First-principles data

formula	space group	system	experimental value	theory	average volume per atom [A^3/atom]
InGa2P3	I-4m2	at 4 GPa	-	r2SCAN	21.0
cubic Ti3Sb	-	-	volume 17.76 Å³/atom (diffraction)	PBEsol	17.1